Simulation summary

Crystal & Symmetry & Case & lab value & Functional & Remark & Result \\
\hline
EuPbSeTe & R3m & +1.5% biaxial strain in the (0001) plane & - & DFT-PBEsol & - & maximum atom-resolved spin moment 6.614 Bohr magnetons; E(ε) − E(0) 2.221 meV per atom; mean in-plane stress (negative in compression) 0.831 GPa \\
cesium hexafluorozirconate (Cs2ZrF6) & P-3m1 & - & volume = 19.81 Å³/atom (diffraction) & DFT-PBEsol & - & atomic volume 19.3 A^3/atom \\
SnHf3O8 & C2/m & - & - & SevenNet-l3i5 (machine-learned potential) & - & E_f -3.05 eV atom⁻¹ \\
cubic strontium titanate & - & +0.5% uniaxial strain along [111] & unstrained SrTiO3 (cubic perovskite, Pm-3m): highest zone-centre phonon = 544 cm⁻¹ (single crystal, 300 K, infrared ellipsometry) & DFT-PBEsol & without LO-TO splitting & highest Γ-point phonon frequency 533 cm-1 \\
Ti2SrCaO6 & P4mm & - & - & DFT (r2SCAN) & doubtful: it includes the strain energy of another functional's geometry & E_f -3.39 eV atom⁻¹ \\
Au2BrI & Amm2 & on the lattice of Au2ClI & - & r2SCAN+rVV10 & - & DOS at the Fermi level 0.049 states/eV per atom \\
Ca2TiSnO6 & Pmm2 & - & - & DFT-PBEsol & - & hole conductivity effective mass (directional harmonic mean) 1.587 m₀ \\
breithauptite (nickel antimonide) & - & +2% biaxial strain in the (0001) plane & - & DFT-PBEsol & without LO-TO splitting & highest Γ-point phonon frequency 274 cm-1 \\
NiHfSi2 & Pmm2 & - & - & DFT-PBEsol & - & density of states within about 0.4 eV of the Fermi energy 0.408 states/eV per atom \\
AlGa3As4 & P3m1 & +1.2% uniaxial strain along [0001] & - & DFT-PBEsol & - & lowest optical phonon frequency at Γ (imaginary shown as negative) 47.78 cm-1 \\
VAsCl & - & two-dimensional crystal & - & HSEsol & doubtful: this k-mesh is coarse for a metal & work function Φ 3.77 eV \\
PbMg2Se3 & P-3m1 & - & - & hybrid DFT (HSE06) & - & theoretical energy band gap 1.61 eV \\
AlInAsSb & R3m & - & - & DFT-PBEsol & - & atomic volume 28.5 A^3/atom \\
InCsSeTe & Fmmm & - & - & RPBE & doubtful: it includes the strain energy of another functional's geometry & E_f -0.80 eV atom⁻¹ \\
HgAg2SiTe4 & I-42m & - & - & DFT (r2SCAN) & - & second-order elastic constant C33 55.67 GPa; second-order elastic constant C44 19.98 GPa; Voigt-Reuss-Hill Poisson ratio ν_VRH 0.353; aggregate compressional wave velocity V_P 3.184 km/s; polycrystalline shear wave velocity 1.516 km/s; θ_D^el 160.5 K \\
Na6AsPSe8 & P-4 & +0.75% biaxial strain in the (001) plane & - & MACE-MPA-0 (machine-learned potential) & doubtful & atomic volume 26.1 A^3/atom \\
HfZrO4 & P-4m2 & +2.4% biaxial strain in the (001) plane & - & BLYP & - & E(ε) − E(0) 20.45 meV per atom; mean in-plane stress (negative in compression) 11.40 GPa \\
Cu2La & P6/mmm & - & - & DFT (LDA) & - & density of states within about 0.2 eV of the Fermi energy 0.608 states/eV per atom; mean Fermi velocity ⟨v_F⟩ 5.453 10⁵ m/s \\
LiSbTe2 & R-3m & -2% biaxial strain in the (0001) plane & - & LAK & - & theoretical lowest direct band-gap energy E_dir 1.149 eV \\
stannite copper cadmium tin selenide & - & - & volume = 24.26 Å³/atom (diffraction) & DFT-PBEsol & - & atomic volume 24.1 A^3/atom \\
ScBN2 & P3m1 & at 4 GPa & - & DFT-PBE & - & atomic volume 10.0 A^3/atom \\
CoPbF5 & P2_1/c & - & - & PBE+U & - & a 5.683 Å; b 10.76 Å; unit-cell edge length c 7.931 Å; angle β between the conventional lattice vectors a and c 109.6 degrees \\
Sc3LaO6 & P3m1 & on the lattice of LaY3O6 & - & DFT (r2SCAN) & - & hole conductivity effective mass (directional harmonic mean) 4.303 m₀ \\
NbTa2N3 & Imm2 & -1.5% uniaxial strain along [010] & - & DFT-PBEsol & - & a 2.937 Å; b 16.95 Å; unit-cell edge length c 5.087 Å; crystal density 13.03 g/cm^3; mean NN distance 2.203 Å; min. N–1NN distance 2.196 Å \\